Simulation summary

## RbCuF$_{6}$ (space group R$\bar{3}$)
HSE06 results
calculated VBM–CBM gap: 2.86 eV

## LiTc2B2 (space group P4/mbm)
PBEsol results
calculated VBM–CBM gap: 0.00 eV

## tripotassium vanadate (space group I$\bar{4}$2m)
GW (G0W0 from r2SCAN) results
calculated VBM–CBM gap: 6.68 eV

## cubic double perovskite Sr2CdWO6 (space group Fm-3m)
HSE06 results
calculated VBM–CBM gap: 4.49 eV

## NaBePdBr$_{5}$ (space group Pm)
HSE06 results
calculated VBM–CBM gap: 2.11 eV

## ordered In$_{0.5}$Al$_{0.5}$P (space group Pna2$_{1}$)
HSE06 results
calculated VBM–CBM gap: 2.51 eV
lab value: In0.5Al0.5P (zincblende random alloy, F-43m): smallest direct gap = 2.6 eV (film, low-temperature optical absorption)

## BaScO2F (space group P4/mmm)
HSE06+D3 results
calculated VBM–CBM gap: 4.92 eV

## Pb$_{2}$InCl$_{5}$ (space group I4/mcm)
r2SCAN+rVV10 results
calculated VBM–CBM gap: 3.22 eV